Compound, Symmetry, Case, Method, Result, experiment
hexagonal NiSe, P63/mmc, at 7.5 GPa, PBEsol, volume 14.0 Å³ per atom, NiSe (P63/mmc) at ambient pressure: volume = 15.55 Å³/atom (diffraction)
HgIn₂Se₄, I4̄, under biaxial strain of +1.5% in the (001) plane, PBE, strain normal to the (001) plane -1.577 %, -
InGaPAs, R3m, +1.5% axial strain along [112̄0] at fixed cross-section, PBE, mean distance to the nearest neighbour 2.467 Å; shortest distance from In to its first shell of neighbours 2.563 Å; longest distance from In to its first shell of neighbours 2.680 Å, -
Ag₂GaAlS₄, I4̄, under biaxial strain of +0.8% in the (001) plane, WC, volume 21.1 Å³ per atom, -
FeNiZnSn, P4mm, -, PBE, calculated band gap 0.00 eV, -
Mg₂TeS, P4̄m2, -, r²SCAN, mean electron effective mass 0.29 electron masses, -
Mg₃Zn₅O₈, P3m1, -, PBE, calculated band gap 1.32 eV, -
Cu₂InGaO₄, Imm2, -, SevenNet-0 (machine-learned potential), bulk modulus 138 GPa, -